rev-vdW-DF2 predicts that Hg4PbSe2Te3 [I-4m2, No. 119] has a cell volume per atom of 35.6 Å³ per atom.
r2SCAN+SOC gives In2Nb5Ti [I4/mmm, No. 139] a cell volume per atom of 18.6 Å³ per atom.
Measurements on LuAsO4 (I41/amd) find a volume of 12.53 Å³/atom (diffraction). optB86b-vdW gives lutetium arsenate [I4_1/a, No. 88] a cell volume per atom of 11.4 Å³ per atom.
HSEsol predicts that Ti4N3 [Cmmm, No. 65] has a cell volume per atom of 10.3 Å³ per atom.
CHGNet 0.3.0 (machine-learned potential) gives NdCsS2 [P6_3/mmc, No. 194] (under biaxial strain of -3% in the (0001) plane) a cell volume per atom of 30.8 Å³ per atom.
r2SCAN+D3(BJ) gives Na3TeF [Pm-3m, No. 221] (under biaxial strain of -0.8% in the (001) plane) a cell volume per atom of 19.6 Å³ per atom.
LDA predicts that MgHg2ZnTe4 [R3m] has a cell volume per atom of 31.7 Å³ per atom.
LDA gives Au3Y2Ca [P4/mmm, No. 123] a cell volume per atom of 21.9 Å³ per atom.
PET-OMat-S (machine-learned potential) predicts that MgSb2 [Pna2_1, No. 33] has a cell volume per atom of 36.8 Å³ per atom.
PBEsol predicts that AuCs4HCl2 [P2/m, No. 10] (+1.5% [010] uniaxial strain) has a cell volume per atom of 40.4 Å³ per atom.
In the lab, KAlO2 (Pbca) shows a volume of 14.35 Å³/atom (diffraction). MACE-MPA-0 (machine-learned potential) predicts that potassium aluminate [Pna2_1, No. 33] has a cell volume per atom of 15.2 Å³ per atom.
HSE06 gives Zn3AuPd2 [P4/mmm, No. 123] (under biaxial strain of +0.5% in the (001) plane) a cell volume per atom of 14.8 Å³ per atom.
PBEsol+D3(BJ) gives KTlGe [P-6m2] a cell volume per atom of 30.7 Å³ per atom.
rSCAN predicts that TiSi2C3 [P3m1, No. 156] has a cell volume per atom of 11.2 Å³ per atom.
BEEF-vdW gives TaV4 [I4/m] a cell volume per atom of 14.5 Å³ per atom.
PBEsol gives TaPt [P4/mmm] a cell volume per atom of 15.9 Å³ per atom.